DFT results

| formula | space group | case | method | result | experiment |
|---|---|---|---|---|---|
| HfNiGe | P4/nmm | - | r2SCAN+rVV10 | density of electronic states g(E) within roughly 0.2 eV on either side of the Fermi level 0.416 states/eV per atom | - |
| Mn4NiAl5 | #123 | - | PET-OMat-S (machine-learned potential) | cell volume per atom 13.0 Å^3/atom | - |
| Bi2RuTiO6 | #166 | under 6 GPa | HSEsol | calculated energy band gap 0.65 eV | - |
| Ba3Al2In4 | #12 | under 1.5 GPa | r2SCAN | cell volume per atom 31.2 Å^3/atom | - |
| Ti2TaMoNi2 | #99 | - | HSE12s | lowest optical phonon frequency at Γ (imaginary shown as negative) -65.17 cm^-1 | - |
| TiRhCo2 | #123 | - | r2SCAN | length of lattice vector a 3.639 Å; unit cell dimension c 3.664 Å; density ρ 9.191 g/cc; mean distance to the closest neighbouring atom 2.573 Å | - |
| Zr5Cu3 | P4/mmm | - | MACE-MPA-0 (machine-learned potential) | lowest optical phonon frequency at Γ (imaginary shown as negative) 60.60 cm^-1 | - |
| C14H10N4O4 | #2 | under 1.5 GPa | HSE06+D3 | length of lattice vector a 3.559 Å; b 7.363 Å; unit cell dimension c 12.00 Å; density ρ 1.624 g/cc; mean distance to the closest neighbouring atom 1.138 Å; smallest first-neighbour distance of nitrogen 1.153 Å | C14H10N4O4 (P-1): a = 3.684, b = 7.582, c = 12.451 Å (single crystal, 298 K, single-crystal X-ray diffraction, on the paper's own axes) |
| hcp Mg | P63/mmc | +1% biaxial strain in the (0001) plane | PET-OMat-S (machine-learned potential) | cell volume per atom 23.0 Å^3/atom | unstrained Mg (P63/mmc): volume 23.24 Å³/atom (diffraction) |
| CoNiO3 | R-3 | - | PBEsol | magnetic moment 0.20 μB/atom | - |
| MoRh8 | I4/mmm | -3% biaxial strain in the (001) plane | GFN1-xTB (tight binding) | cell volume per atom 14.4 Å^3/atom | - |
| BaGa2Te4 | #66 | - | AM05 | ΔEf -0.81 eV atom⁻¹ | - |